Calculated properties

optB88-vdW predicts that rhombohedral AsCl$_3$ (#148) (P = 1 GPa) has a volume per atom of 26 Å³ per atom. CHGNet 0.3.0 (machine-learned potential) predicts that wurtzite ZnSe (#186) has a volume per atom of 24 Å³ per atom. Measurements on it find a volume of 22.39 Å³/atom (diffraction). PBE+U gives orthorhombic GaEu$_2$KP$_2$ (#72) a net spin moment of 2.3 μB/atom. PBEsol+D3(BJ) gives hexagonal GaS (#194) (optimized from the NiAs prototype) a DOS within ~0.2 eV of E$_F$ of 0.279 states/eV per atom and a Fermi velocity averaged over the Fermi surface of 8.497 10⁵ m/s. PET-OMat-S+D3(BJ) (machine-learned potential) predicts that rhombohedral MoSeTe (#160) (-1% isotropic strain within the (0001) plane) has a strain energy E$_s$ of 2.761 meV per atom and an average in-plane stress (tensile positive) of -1.939 GPa. PBEsol gives hexagonal Ga$_2$CuInO$_4$ (#187) (remark: without LO-TO splitting) a maximum zone-center phonon frequency (no LO-TO splitting) of 714 cm^-1. PBE gives a nanosheet of BiSbTe$_3$ an ionization energy of 5.2 eV. PBEsol gives a nanosheet of VHfSe$_4$ a vacuum work function of 5.3 eV. r2SCAN gives orthorhombic RhNb (#51) (applied [010]–[100] shear of +3%) a DOS within ~0.2 eV of E$_F$ of 0.944 states/eV per atom, a Fermi velocity averaged over the Fermi surface of 4.176 10⁵ m/s, a strain energy E$_s$ of 2.422 meV per atom and a τ$_{shear}$ of 1.676 GPa. r2SCAN gives tetragonal TaVO$_4$ (#115) (remark: doubtful) an effective mass of electrons of 0.76 mₑ. PBEsol gives tetragonal VNb$_2$Ti$_2$N$_5$ (#107) (-1% isotropic strain within the (100) plane) a DOS within ~0.2 eV of E$_F$ of 0.506 states/eV per atom and an average in-plane stress (tensile positive) of -5.457 GPa. PBEsol predicts that tetragonal RuHfPb$_2$O$_6$ (#87) (-2.4% isotropic strain within the (110) plane) has a DOS within ~0.2 eV of E$_F$ of 0.314 states/eV per atom, a spin polarization ratio near the Fermi energy of -71.93 %, a maximum spin magnetic moment on a single atom of 1.328 μ_B and an average in-plane stress (tensile positive) of -11.02 GPa. LAK gives trigonal AlIn$_2$Sb$_3$ (#156) ([11$\bar{2}$0] axis strained by +2%, remaining dimensions unchanged) a strain energy E$_s$ of 3.392 meV per atom and a stress along the uniaxial loading direction (positive for tension) of 1.575 GPa. MACE-MPA-0 (machine-learned potential) gives YTaO4 (P21) (remark: without LO-TO splitting) a maximum zone-center phonon frequency (no LO-TO splitting) of 761 cm^-1. Measurements on YTaO4 (M fergusonite (monoclinic)) find a highest zone-centre phonon of 825 cm⁻¹ (Raman-active modes only, Raman spectroscopy). LDA predicts that cubic CrInF$_4$ (#215) has a heat of formation of -2.0 eV per atom. optB88-vdW predicts that a nanosheet of SnZrS$_2$Se$_2$ (ε = +2% along the shortest lattice translation, zero transverse strain) has an electron affinity of 6.0 eV.